Computed values

[GGA-PBEsol] Al8N5P3 (P3m1): lowest Γ-point phonon frequency excluding acoustic modes (imaginary reported as negative) = 45.84 cm^-1
[r²SCAN] NiAs-type titanium monosulfide, -1.6% biaxial strain in the (10-10) plane: lowest Γ-point phonon frequency excluding acoustic modes (imaginary reported as negative) = 248.8 cm^-1
[r²SCAN] Mg2ScSn (P4/mmm), at 4 GPa: lowest Γ-point phonon frequency excluding acoustic modes (imaginary reported as negative) = 156.0 cm^-1
[r2SCAN+D3(BJ)] 2H-tantalum disulfide (P6₃/mmc, no. 194), -1.5% biaxial strain in the (0001) plane: lowest Γ-point phonon frequency excluding acoustic modes (imaginary reported as negative) = 26.10 cm^-1
[r2SCAN+D3(BJ)] Ba4Te3O (Pm-3m): lowest Γ-point phonon frequency excluding acoustic modes (imaginary reported as negative) = -158.9 cm^-1, linear birefringence (e-ray index minus o-ray index) = 0.000
[GGA-PBEsol] Be₂MgS₂Se (Cc, no. 9): lowest Γ-point phonon frequency excluding acoustic modes (imaginary reported as negative) = 86.86 cm^-1
[HSE] D1a MoNi₄, -1.5% biaxial strain in the (001) plane: lowest Γ-point phonon frequency excluding acoustic modes (imaginary reported as negative) = 186.1 cm^-1
[GGA-PBEsol] CaO (P63mc): lowest Γ-point phonon frequency excluding acoustic modes (imaginary reported as negative) = 73.27 cm^-1, ⟨ε∞⟩ = 3.334, long-wavelength refractive index n∞ averaged over polarisation directions = 1.826, linear birefringence (e-ray index minus o-ray index) = 0.014; vs expt.: CaO (Fm-3m): electronic permittivity 3.28 (square of refractive index, labelled sodium D line), refractive index 1.837 (at 600 nm)
[PET-OMat-S (machine-learned potential)] CuIr₂Ta (Fm-3m, no. 225): lowest Γ-point phonon frequency excluding acoustic modes (imaginary reported as negative) = 145.9 cm^-1
[r²SCAN] Ga₂S₂Te (I4₁md, no. 109), +3% uniaxial strain along [100]: lowest Γ-point phonon frequency excluding acoustic modes (imaginary reported as negative) = 50.76 cm^-1, ⟨ε∞⟩ = 5.772, long-wavelength refractive index n∞ averaged over polarisation directions = 2.403
[GGA-PBEsol] AsCdPSn (I2₁2₁2₁, no. 24), -2% biaxial strain in the (100) plane: lowest Γ-point phonon frequency excluding acoustic modes (imaginary reported as negative) = 43.29 cm^-1
[DFT-LDA] greenockite (cadmium sulphide): lowest Γ-point phonon frequency excluding acoustic modes (imaginary reported as negative) = 41.27 cm^-1
[GGA-PBEsol] Mg3Y2Hf (P4/mmm): lowest Γ-point phonon frequency excluding acoustic modes (imaginary reported as negative) = 77.34 cm^-1
[GGA-PBEsol] GaNi₂Si (P6₃/mmc, no. 194): lowest Γ-point phonon frequency excluding acoustic modes (imaginary reported as negative) = -35.78 cm^-1
[r²SCAN] Cd₂Na₂SnTe₄ (C2/m, no. 12): lowest Γ-point phonon frequency excluding acoustic modes (imaginary reported as negative) = -44.29 cm^-1, ⟨ε∞⟩ = 8.198, long-wavelength refractive index n∞ averaged over polarisation directions = 2.863
[PET-OMAD-S (machine-learned potential)] As₃Ga₂In₂P (R3m, no. 160), +1% biaxial strain in the (10-10) plane: lowest Γ-point phonon frequency excluding acoustic modes (imaginary reported as negative) = 36.11 cm^-1
[GGA-PBEsol] AsSiW₆ (Pm-3, no. 200): lowest Γ-point phonon frequency excluding acoustic modes (imaginary reported as negative) = 84.06 cm^-1, λep = 0.731, electron mean free path λ (300 K) = 4.018 nm
[r2SCAN+D3(BJ)] ordered Cs₁.₅Rb₀.₅Te (P-4m2, no. 115), +0.75% biaxial strain in the (001) plane: lowest Γ-point phonon frequency excluding acoustic modes (imaginary reported as negative) = 36.94 cm^-1, ⟨ε∞⟩ = 3.293, long-wavelength refractive index n∞ averaged over polarisation directions = 1.815, linear birefringence (e-ray index minus o-ray index) = -0.003
[HSE12] GeRhRuTi (F-43m, no. 216), on the lattice of MnRuRhGe: lowest Γ-point phonon frequency excluding acoustic modes (imaginary reported as negative) = 68.38 cm^-1
[r²SCAN] As₃Cu₄Mg₄P (I4mm, no. 107): lowest Γ-point phonon frequency excluding acoustic modes (imaginary reported as negative) = 82.15 cm^-1
[PET-OMat-S (machine-learned potential)] CsInI2 (C2/c): lowest Γ-point phonon frequency excluding acoustic modes (imaginary reported as negative) = 19.43 cm^-1
[HSE] Ca₂HfSb₄Ta (P2/m, no. 10): lowest Γ-point phonon frequency excluding acoustic modes (imaginary reported as negative) = 40.56 cm^-1
[PET-MAD-S 1.6+D3(BJ) (machine-learned potential)] Cl₂H₅N (Imm2, no. 44): lowest Γ-point phonon frequency excluding acoustic modes (imaginary reported as negative) = 87.81 cm^-1
[GGA-PBEsol] Nb2Fe (I4/mcm): lowest Γ-point phonon frequency excluding acoustic modes (imaginary reported as negative) = 112.8 cm^-1